Crystal, Space group, Case, Functional, Remark, Result, observed
MgSnGe₂Sb₄, #8, "+3% uniaxial strain along [010], other dimensions held", MACE-MPA-0 (machine-learned potential), -, strain-induced change in total energy 4.598 meV per atom; uniaxial tensile stress (negative in compression) 1.721 GPa, -
PtNiGe₂, #14, -, PBE, -, electronic DOS in a window of about ±0.4 eV centered on the Fermi energy 0.297 states/eV per atom, -
rutile-type ZrO2, P42/mnm, -, WC, doubtful: it includes the strain energy of another functional's geometry, total energy relative to the CaF₂-type structure 30.21 meV per atom, -
SiSbAsO7, P63, -, PBE, -, volume 14.4 Å3/atom, -
AgBiF₄, #65, -, SevenNet-l3i5 (machine-learned potential), without LO-TO splitting, top zone-centre optical mode 425 1/cm, -
NbZrO₄, #115, +1.2% biaxial strain in the (001) plane, PBEsol, -, length of lattice vector a 3.601 Å; unit-cell parameter c 5.030 Å; crystallographic density Dx 6.316 g/cc; avg. NN distance rNN 2.070 Å; shortest Zr–neighbor distance in the first coordination shell 2.086 Å; d_max from Zr to its first coordination shell 2.086 Å, -
rocksalt sodium iodide, -, +1% biaxial strain in the (111) plane, PBE0, -, computed lowest direct band-gap energy E_dir 5.357 eV, unstrained NaI (Fm-3m): band gap = 5.9 eV (at an uncertain temperature)
Mg₄MnO₅, #166, +0.8% uniaxial strain along [0001], PBE, -, magnetization M 0.50 μB per atom, -
ordered Sn₀.₂₅Si₀.₇₅, #115, -, SevenNet-l3i5 (machine-learned potential), -, modulus of rigidity (Hill average) 33.19 GPa; VRH Young's modulus 84.43 GPa; C11 113.0 GPa; C12 34.58 GPa; C13 42.59 GPa; C33 90.80 GPa, -
Zn2SnGeO6, R3, -1.2% biaxial strain in the (0001) plane, rigid-ion Morse (force field), -, strain-induced change in total energy 3.976 meV per atom; mean in-plane stress σ∥ (positive = tensile) -5.158 GPa, -
ordered Sn₀.₁₂₅Si₀.₃₇₅Ge₀.₅, #38, -1.2% biaxial strain in the (001) plane, r2SCAN, -, length of lattice vector a 3.970 Å; b 7.953 Å; unit-cell parameter c 11.48 Å; crystallographic density Dx 4.521 g/cc; avg. NN distance rNN 2.415 Å; shortest Ge–neighbor distance in the first coordination shell 2.365 Å, -
Sr₂MoCrO₆, #123, "+2% biaxial strain in the (001) plane, other dimensions held", LDA, not the ground state; doubtful, strain-induced change in total energy 12.15 meV per atom, -
beta-Ge3N4, P63/m, +3% biaxial strain in the (0001) plane, HSE06@PBE, -, computed lowest direct band-gap energy E_dir 2.436 eV, -
AlCl3, C2/m, -, PBE+D3(BJ), -, volume 22.5 Å3/atom, volume = 22.09 Å³/atom (diffraction)
MnFePtCo, #47, +0.5% biaxial strain in the (100) plane, PBEsol, -, electronic DOS in a window of about ±0.4 eV centered on the Fermi energy 1.148 states/eV per atom; maximum local spin moment 2.739 Bohr magnetons, -
tetragonal LaVO4, I41/amd, -, LDA, -, electron effective mass m* 1.05 m0, -
ScAlO3 perovskite, Pnma, -, PBE, -, computed lowest direct band-gap energy E_dir 4.733 eV, -
La4AgAuCu2Se8, P2, +1.5% uniaxial strain along [010], PBE+D3(BJ), -, computed energy gap 1.05 eV, -
Zn4S3Se, P3m1, -, r2SCAN, -, crystallographic density Dx 4.457 g/cc; avg. NN distance rNN 2.347 Å; length of lattice vector a 3.852 Å; unit-cell parameter c 12.66 Å; mean Zn-site bond distance (CN = 4) 2.365 Å, -
cubic lead hafnate, #221, started as Pmmm, PBE, -, enthalpy of formation -2.47 eV atom⁻¹, -
Si₂Bi₂O, #139, -, PBE+D3(BJ), -, electronic DOS in a window of about ±0.2 eV centered on the Fermi energy 0.359 states/eV per atom, -
tantalum pentoxide, #25, -1% uniaxial strain along [100], PBE, -, electron effective mass m* 0.57 m0, -
KCuVN₂, #115, -1% biaxial strain in the (001) plane, PBEsol, -, (001) out-of-plane strain 0.456 %, -
c-boron phosphide, -, "-1.5% uniaxial strain along [111], other dimensions held", GW (G₀W₀@PBE), -, computed energy gap 1.78 eV, unstrained BP (F-43m): band gap = 2.1 eV